Crystal  Space group  System  Functional  Calculated smallest direct gap [eV]  experiment
Ge2SSe  P21/m  sheet, 1 layer  HSE06@PBE  1.810  bulk Ge2SSe (alloy, Pnma): smallest direct gap 1.38 eV (polarised absorption and photoreflectance)
GaAlS₃  C2/m  (001) surface plane, film thickness 13.8 Å  HSE06@PBE  2.444  -